Calculated properties

| Crystal | Symmetry | Case | measured | Method | Remark | Theoretical band gap [eV] |
|---|---|---|---|---|---|---|
| MgInAlTe4 | I-4 | - | - | HISS+SOC | - | 2.35 |
| Mg5ZnS2Te4 | P3m1 | - | - | HSEsol | - | 2.45 |
| B6AlP5As2 | R3m | - | - | HSE12 | - | 0.00 |
| Li2TlAs | Fm-3m | on the lattice of Li2TlSb | - | r²SCANh | - | 0.47 |
| ZnTiN2 | I-42d | - | - | SG4 | - | 1.62 |
| Al5P2As2Sb | R3m | at 6 GPa | - | vdW-DF3-opt2 | doubtful: the gap is so narrow that the bands may be crossed or inverted | 0.14 |
| Nb10SnPb | C2/m | -1.5% uniaxial strain along [100] | - | HSEsol | - | 0.00 |
| Li2RuGa3 | R-3m | - | - | optB88-vdW | - | 0.00 |
| MgCdZnS3 | P3m1 | -3.6% biaxial strain in the (0001) plane | - | HSEsol | - | 2.62 |
| CaZr2Ir2 | Fmmm | - | - | HSE12s | - | 0.00 |
| spinel ZnSc2O4 | - | - | - | PBEsol | - | 3.01 |
| AlB2N3 | Cmc21 | +2% biaxial strain in the (001) plane | - | HSE06 | - | 5.63 |
| CdHg2ZnTeS3 | Amm2 | - | - | HSE06 | - | 0.91 |
| K2CdSiSe4 | I-42m | on the lattice of Ag2CdSiSe4 | - | PBEsol | - | 1.16 |
| ZnAl2O4 spinel | - | -1.5% uniaxial strain along [111] | - | HSE06 | - | 5.96 |
| LaPdSi | P-6m2 | +2.4% uniaxial strain along [1-100], other dimensions held | - | LDA (VWN) | - | 0.00 |
| Sn2OH2 | C2/m | - | - | mBEEF | - | 0.00 |
| CsAgTe | P63/mmc | - | - | HSE06 | - | 1.36 |
| SrCuGe3 | I4mm | - | - | AM05 | - | 0.00 |
| VTiSiC3 | P3m1 | - | - | r2SCAN | - | 0.00 |
| Sc3ZrAs2 | P-4m2 | on the lattice of Sc3ZrSb2 | - | HSE06 | - | 0.00 |
| LaNiSiN | P4/nmm | - | - | HSE06 | - | 0.00 |
| ScInN2 | R-3m | +1.5% biaxial strain in the (0001) plane, other dimensions held | - | vdW-DF-cx | - | 1.07 |
| K2PtS2 | Cmc2_1 | at 2 GPa | - | GW (G₀W₀@PBE) | - | 2.63 |
| Rh3Zn | P4/mmm | on the lattice of Cu3Zn | - | HSE06 | - | 0.00 |
| zircon-type HfSiO4 | - | - | HfSiO4 (amorphous): band gap = 6.0 eV | OFR2 | - | 5.50 |
| SnBiO2Cl | I4mm | on the lattice of SnBiO2Br | - | rev-vdW-DF2 | - | 1.64 |
| Hf3NbCN3 | P3m1 | on the lattice of Hf3ZrCN3 | - | HSE06 | - | 0.00 |
| wurtzite MgSe | P63mc | +1.2% biaxial strain in the (10-10) plane | unstrained MgSe (zinc blende, F-43m): band gap = 4.05 eV (300 K) | LDA | - | 2.35 |
| perovskite MgGeO3 | Pnma | - | MgGeO3 (Pbca): optical gap = 5.68 eV (polycrystal, 295 K, diffuse reflectance) | SCAN+rVV10 | - | 3.83 |
| Mg2Zn2S2SeTe | Pm | - | - | r2SCAN | - | 2.21 |
| ScGa2AlN4 | Cmmm | - | - | evGW0@r²SCAN | - | 1.50 |